First-principles data

* Fe1 H2 Ti2 (I4/mmm, No. 139): DFT-r2SCAN mass density 5.450 g/cc, avg. NN distance rNN 2.045 Å, lattice parameter along the a axis 2.911 Å, cell length c 11.04 Å, average distance from the Fe site to its 8 nearest neighbors 2.554 Å
* Al3 As1 P1 Sb1 (Cm, No. 8): r2SCAN-L theoretical minimum vertical band gap 1.048 eV
* Hg1 Mo1 Ru1 (I4mm, No. 107): HSE12s elastic stiffness constant C13 123.2 GPa, elastic stiffness constant C33 208.6 GPa, elastic stiffness constant C44 75.32 GPa, ν (Hill average) 0.286, polycrystalline longitudinal sound velocity 4.520 km s⁻¹, vt (polycrystal) 2.475 km s⁻¹
* O12 Sc6 Te1 (R-3, No. 148): SevenNet-0 (machine-learned potential) volume per atom 11.7 Å³/atom
* Al1 N1 Ti2 (P6_3/mmc, No. 194), uniaxial ε_[1-100] = +2%, ε⊥ = 0: DFT-HSE06 (remark: without LO-TO splitting) highest optical phonon frequency at Γ 613 cm^-1
* rutile SnO2 (P42/mnm), -3% uniaxial strain along [110]: DFT-r2SCAN (remark: without LO-TO splitting) highest optical phonon frequency at Γ 803 cm^-1 [experimental value: unstrained SnO2 (P42/mnm): highest zone-centre phonon 781 cm⁻¹ (Raman)]
* In1 N1 Nd3 (Pm-3m, No. 221): DFT-PBEsol mass density 8.009 g/cc, avg. NN distance rNN 2.644 Å, lattice parameter along the a axis 4.883 Å, average distance from the In site to its 12 nearest neighbors 3.453 Å [experimental value: a = 4.949 Å (cubic)]
* gamma-CuI, at p = 0.5 GPa: GFN1-xTB (tight binding) volume per atom 29.4 Å³/atom [experimental value: CuI (F-43m) at ambient pressure: volume 27.74 Å³/atom (diffraction)]
* NbVF6 (I4/mmm), +3% biaxial strain in the (001) plane: v2-sregTM net magnetization 0.00 μB per atom
* NbRuNiCu (P-1): HSE12s electronic density of states near the Fermi level (within about 0.4 eV) 0.276 states/eV per atom
* H1 Sb1 Sr1 Zn1 (P3m1, No. 156): DFT-r2SCAN hole effective mass (harmonic mean over directions) 0.195 m_e
* Cd3 Te4 Zn1 (P3m1, No. 156): PBEsol+U (remark: doubtful) ⟨ε∞⟩ 9.361, polarization-averaged long-wavelength refractive index 3.060
* Te1 Zn1 (F-43m, No. 216), +1.5% shear deformation between [001] and [110]: optB88-vdW theoretical minimum vertical band gap 0.902 eV [experimental value: unstrained Te1 Zn1 (F-43m): band gap 2.3 eV (bulk)]
* Ba3Sr2CaSi2Cl4 (C2): DFT-r2SCAN volume per atom 33.3 Å³/atom
* Ta6C5 (C2/m), +2% biaxial strain in the (001) plane: DFT-r2SCAN lattice parameter along the a axis 5.554 Å, length of lattice vector b 9.632 Å, cell length c 5.388 Å, mass density 14.08 g/cc, avg. NN distance rNN 2.161 Å, minimum distance from C to its nearest neighbors 2.127 Å
* As1 Bi1 Hf1 (P4/nmm, No. 129): PET-MAD-S 1.6 (machine-learned potential) ΔEf -0.26 eV/atom
* Ag2 Mg1 Se4 Ti1 (I-4, No. 82), +2.25% shear deformation between [110] and [001]: TPSSh theoretical minimum vertical band gap 2.148 eV
* B2 RuAl (Pm-3m, No. 221), +0.75% equibiaxial strain in (110): DFT (LDA) electronic density of states near the Fermi level (within about 0.2 eV) 0.767 states/eV per atom, ⟨vF⟩ 5.733 10⁵ m/s, total energy per atom referenced to zero strain 1.863 meV per atom, average in-plane stress (tensile positive) 3.223 GPa
* S1 Se3 Zr4 (I4mm, No. 107): PET-OMAD-S (machine-learned potential) vt (polycrystal) 2.499 km s⁻¹, Debye temperature from elastic constants 309.5 K
* Cr5 Cu1 (Cmmm, No. 65): r2SCAN+rVV10 theoretical bandgap 0.00 eV
* NaTlFe2Te4 (C2): DFT-PBEsol (remark: without LO-TO splitting) highest optical phonon frequency at Γ 266 cm^-1
* CoAuBi3 (P21/m): DFT-PBEsol volume per atom 23.8 Å³/atom
* Ag5 Li1 O8 Sb2 (P-4, No. 81): DFT-r2SCAN (remark: doubtful: the cell and its end members may not have kept one structure) mixing enthalpy with respect to P-43n Ag3SbO4 and P-43n Li3SbO4 1.686 meV per atom
* Pb1 Si1 Sn2 (C2, No. 5), at the lattice parameters of Sn2GeSi: DFT-r2SCAN lowest zone-centre optic mode frequency (negative when imaginary) -33.64 cm^-1
* Nb4 Si4 Ta1 Ti1 (P4/m, No. 83), +1% equibiaxial strain in (001), other strain components zero: DFT-r2SCAN avg. NN distance rNN 2.543 Å, minimum distance from Si to its nearest neighbors 2.432 Å, largest Si–ligand distance in the first coordination shell 2.700 Å
* Ga3 In3 P4 Sb2 (P3m1, No. 156), +4.5% shear deformation between [11-20] and [1-100]: HISS+SOC (remark: doubtful: the gap is so narrow that the bands may be crossed or inverted) theoretical minimum vertical band gap 0.043 eV
* Ga1 In1 Te2 (P4/mmm, No. 123), at p = 3 GPa: DFT-PBEsol resistivity ρ at 300 K 18.0 μΩ cm
* LaRu2Ge2 (I4/mmm), on the lattice of LaCo2Ge2: DFT-r2SCAN electronic density of states near the Fermi level (within about 0.2 eV) 0.548 states/eV per atom
* V2Ru (I4/mmm): DFT-r2SCAN Debye temperature from elastic constants 511.4 K
* Ba1 O4 Y2 (Fd-3m, No. 227): revM11 theoretical bandgap 9.86 eV
* half-Heusler VCoSn (F-43m): TASK electron band mass 0.49 m_e
* C1 O1 Ta2 (P4/mmm, No. 123): DFT-HSE06 theoretical bandgap 0.00 eV